V2Rh2ZnIn (P4mm) / PET-MAD-S 1.6 (machine-learned potential) / maximum zone-centre phonon frequency ω_max of the modelled cell 317.6 cm-1 / excess enthalpy over a mechanical mixture of P4/nmm VRhZn and P4/nmm VRhIn 20.57 meV/atom
monoclinic SrPdO3 (C2/m) / DFT (r2SCAN) / average volume per atom 13.6 Å3/atom
tetragonal Cd2Zn3Se5 (I-4m2) / DFT (PBEsol) / average volume per atom 24.5 Å3/atom
triclinic CaAuF5 (P-1) / DFT (PBEsol) (remark: doubtful) / direction-averaged hole mass mh (harmonic mean) 4.672 mₑ
hexagonal NaAlAsH (P6_3mc) / DFT (LDA) / theoretical bandgap 1.81 eV
zinc blende BP / WC / theoretical bandgap 1.14 eV; vs measured: band gap 2.1 eV (indirect)
monoclinic Li2AlIrO4 (P2/m) / DSH / theoretical bandgap 4.88 eV
YScS3 (C2/m) / rVV10 / bulk elastic modulus 39 GPa
tetragonal Hf4SnPbAs6 (I-42m), (100)-plane biaxial strain: +1.6%, cell clamped out of plane / OFR2 (remark: doubtful) / density of states within about 0.4 eV of the Fermi energy 0.408 states/eV per atom
trigonal Rb2LaAgI6 (P-3m1), at the lattice parameters of Cs2LaAgI6 / hybrid DFT (HSE06) / theoretical lowest direct bandgap 3.634 eV
beta-HfMo2O8 (C2/c), (001) biaxial strain, ε = +2% / DFT (PBEsol) / low-frequency dielectric constant 13.8
monoclinic Ag2CO3 (P2_1/m), pressurized to 2.5 GPa / DFT (PBEsol) / frequency of the lowest Γ-point optical mode (negative values denote imaginary frequencies) 17.22 cm-1
rhombohedral Ca2TlIO6 (R3) / DFT (PBEsol) / frequency of the lowest Γ-point optical mode (negative values denote imaginary frequencies) 64.04 cm-1 / ⟨ε∞⟩ 4.296 / zero-frequency electronic refractive index (directional average) 2.073
monoclinic Sc6Sn2SiTe3 (C2/m), pressurized to 2 GPa / DFT (r2SCAN) / average volume per atom 24.2 Å3/atom
cubic RhSn2 (Fm-3m), (001) biaxial strain, ε = -1% / hybrid DFT (HSE06) / theoretical bandgap 0.00 eV; vs measured: unstrained RhSn2 (C16, I4/mcm): band gap 0 eV (a metal, no gap)
cubic LiLaPtSn (F-43m) / hybrid DFT (HSE06) / theoretical bandgap 0.90 eV
zinc blende SiGe, (111)-plane biaxial strain: +3.6%, cell clamped out of plane / hybrid DFT (HSE06) / theoretical bandgap 0.83 eV; vs measured: Si0.5Ge0.5 (alloy, amorphous): optical gap 1.45 eV (film, hydrogenated a-Si,Ge:H, about 50 at.% Ge, glow discharge, Tauc plot)
tiemannite (HgSe), (110) biaxial strain, ε = -1% / DFT (r2SCAN) (remark: without LO-TO splitting) / highest phonon wavenumber at q = 0 (without LO–TO splitting) 119 cm-1; vs measured: unstrained HgSe (F-43m): highest zone-centre phonon 133 cm⁻¹ (90 K, Raman scattering)
BaAgZn6 (P4/mmm) / PET-OMat-S (machine-learned potential) / E_form -0.10 eV/atom
Ag2InBSe4 (I-4) / hybrid DFT (HSE06) / theoretical lowest direct bandgap 1.632 eV
VPd7 (I4/mmm) / GFN1-xTB (tight binding) (remark: without LO-TO splitting) / highest phonon wavenumber at q = 0 (without LO–TO splitting) 203 cm-1
orthorhombic CdBe3S3Se (Pmm2), -3% strain applied along the [100] axis / hybrid DFT (HSE06) / frequency of the lowest Γ-point optical mode (negative values denote imaginary frequencies) 69.01 cm-1
trigonal SnSiC (P-3m1), +3% strain along the [1-100] axis, no transverse cell relaxation / DFT (r2SCAN) / mean nearest-neighbour distance 2.045 angstrom / distance from carbon to the closest atom in its first coordination shell 1.558 angstrom / maximum first-shell bond length around carbon 1.558 angstrom
MnCo2Al (Fm-3m), +0.8% biaxial strain in the (001) plane / DFT (r2SCAN) / frequency of the lowest Γ-point optical mode (negative values denote imaginary frequencies) 240.6 cm-1